Simulation summary

Within r2SCAN+D3(BJ)-ATM, a sheet of WSe2 is found to have an electron affinity of 3.63 eV.
Within HSE06@PBE, a neutral O vacancy defect (Vac_{O}) (next to 1 Ga and 1 Sb) in Sr₂GaSbO₆ (P4/mbm, no. 127) (40-atom cell) is found to have a theoretical gap between filled and empty levels of 2.661 eV.
Within DFT (r2SCAN), an O atom occupying a C lattice site (O_{C}) (site 1 of 8) in Hf₂Ta₃Nb₃C₈ (Cm, no. 8) (12.5% O) is found to have a density of states within about 0.4 eV of the Fermi level of 0.282 states/eV per atom.
Within PBE+D3(BJ), an atomically thin sheet of Hf₂SSe₂Te (Pm, no. 6) (2 layers) (remark: doubtful) is found to have a density of states within about 0.2 eV of the Fermi level of 0.099 states/eV per atom.
A Ba atom occupying a Sr lattice site (Ba_{Sr}) in SrB₄S₇ (Pmn2₁, no. 31) (1 in 4) was studied in r2SCAN+rVV10 (remark: doubtful: it includes the strain energy of another functional's geometry), where its substitution energy equals -0.38 eV.
An I atom occupying a S lattice site (I_{S}) in a sheet of HfSSe (14.3% I) was studied in DFT-PBEsol, where its height between the outermost atoms equals 3.559 Å, its mean distance from the doped site to its 3 nearest neighbours equals 2.997 Å and its change in area per atom equals 0.518 %.
Within PBE+D3(BJ), ScInNb₂S₄Se₄ (Cm, no. 8) is found to have a density of 4.959 g/cm³, a mean distance to the nearest neighbour of 2.506 Å, a lattice constant a of 11.66 Å, a lattice constant b of 7.035 Å, a lattice constant c of 8.691 Å and a β of the conventional cell of 132.1 °.
The (010) surface plane of Ge₂STe (Cm, no. 8) (6.0 Å film) was studied in PET-OMat-S (machine-learned potential), where its surface energy equals 0.32 J/m².
The (112̄0) surface plane of SnGeSeTe (R3m, no. 160) (4.2 Å film) was studied in HSE06@PBE, where its electron affinity equals 3.66 eV.
CdO (Fm3̄m, no. 225) was studied in DFT (r2SCAN) (remark: doubtful: it includes the strain energy of another functional's geometry), where its energy of formation equals -1.26 eV per atom. Measurements on it find a formation enthalpy of -258.4 kJ/mol (298 K, Kubaschewski thermochemical tables).
A neutral O vacancy defect (Vac_{O}) (site 1 of 3) in GeTi₃O₈ (C2/m, no. 12) (48-atom cell, from the pure elements) was studied in SevenNet-l3i5 (machine-learned potential), where its defect formation energy equals 3.87 eV.
Within DFT (LDA), NiCuAl₂ (P4/mmm, no. 123) (remark: doubtful: the average over energy may be far from the value at the Fermi level itself, and can even change the other way) is found to have a density of states within about 0.4 eV of the Fermi level of 0.237 states/eV per atom.
An O atom occupying a N lattice site (O_{N}) (next to 1 In and 5 Sc) in Sc₃InN₄ (P4/mmm, no. 123) (1 in 16) was studied in DFT (LDA), where its theoretical widest gap near the Fermi level equals 0.326 eV and its theoretical gap between filled and empty levels equals 0.000 eV.
Within DFT-PBE, the (112̄0) surface plane of InAlN₂ (P3m1, no. 156) (8.3 Å film) is found to have a theoretical smallest direct gap of 0.924 eV. When Al0.5In0.5N (alloy, wurtzite, P63mc) is measured, the optical gap is 2.56 eV (film, sputtered on sapphire, degenerate n-type 10^20-10^21 cm-3, Burstein-Moss shifted).
Within r2SCAN+rVV10, an atomically thin sheet of SnSb₂Te₄ (R3̄m, no. 166) (2 layers) is found to have a theoretical band gap of 0.48 eV.
Ag₂CuSn (Pmn2₁, no. 31) was studied in PET-OMat-S (machine-learned potential), where its volume equals 17.8 Å³ per atom.
Within DFT-PBEsol, the (100) surface plane of Mn₂CuSn (Ama2, no. 40) (4.3 Å film) is found to have a density of states within about 0.2 eV of the Fermi level of 1.083 states/eV per atom, a spin polarisation near the Fermi level of -45.07 % and a largest spin moment on one atom of 3.274 μB.
GaAlP₂ (Pmn2₁, no. 31) was studied in DFT-PBE, where its lattice constant a equals 3.897 Å, its lattice constant b equals 7.793 Å and its lattice constant c equals 5.502 Å.
The (111) surface plane of cuprite (Cu₂O) (7.5 Å film) was studied in DFT-PBE, where its theoretical band gap equals 0.57 eV. When bulk Cu2O (Pn-3m) is measured, the band gap is 2.17 eV (300 K, direct).
Zr₆CoAlGa (P6̄, no. 174) was studied in DFT-PBEsol, where its theoretical band gap equals 0.00 eV.
The (112̄0) surface plane of PbSnSSe (R3m, no. 160) (6.3 Å film) was studied in DFT (LDA), where its theoretical smallest direct gap equals 0.673 eV.
Within PET-OMat-S (machine-learned potential), the (101̄0) surface plane of hexagonal diamond (C) (8.7 Å film, hydrogen-capped) is found to have a surface energy relative to the bulk and H2 molecules of -0.866 J/m².
Within DFT-PBE, the (0001) surface plane of WMo₃ (R3̄m, no. 166) (3.7 Å film) is found to have a density of states within about 0.2 eV of the Fermi level of 1.463 states/eV per atom.
Within DFT-PBE, wurtzite MgO (P63mc) is found to have a lattice constant a of 3.312 Å, a lattice constant c of 5.112 Å, a density of 2.756 g/cm³, a mean distance to the nearest neighbour of 1.990 Å and a shortest distance between two atoms of 1.990 Å. In experiments on MgO (magnesia, Fm-3m), the density is 3.58 g/cm³.
Within DFT-PBEsol, SrCaZn₄P₄ (C2/m, no. 12) is found to have a volume of 19.2 Å³ per atom.
Within HSE06@PBE, the (11-20) surface of w-BN (P63mc) (6.4 Å film) is found to have a theoretical band gap of 5.07 eV. In the lab, bulk BN (hexagonal, P63/mmc) shows a band gap of 6.4 eV (approximate).
Within vdW-DF-cx, the (100) surface of Sr4BiSb (I4mm) (5.0 Å film) (remark: doubtful: it includes the strain energy of another functional's geometry) is found to have a surface energy of 0.68 J/m².
Within DFT-PBE, KScHf₂O₆ (Pmm2, no. 25) (remark: doubtful) is found to have a mean distance to the nearest neighbour of 2.077 Å and a lattice constant b of 7.905 Å.
The (110) surface plane of thortveitite-type In₂Si₂O₇ (10.5 Å film) was studied in DFT-PBE, where its mean distance to the nearest neighbour equals 1.736 Å, its distance between the film's outermost nuclei equals 9.620 Å and its shortest distance between two atoms equals 1.629 Å.
Within hybrid DFT (HSE06), a sheet of Sb2STe2 (R3m) (1 layer) is found to have a theoretical smallest direct gap of 1.195 eV.
The (101̄0) surface plane of NaSrP (P6̄2m, no. 189) (20.0 Å film) was studied in DFT-PBEsol (remark: doubtful: it includes the strain energy of another functional's geometry), where its surface energy equals 0.73 J/m².
MoRu₃ (Fm3̄m, no. 225) was studied in MACE-MPA-0 (machine-learned potential), where its volume equals 14.8 Å³ per atom.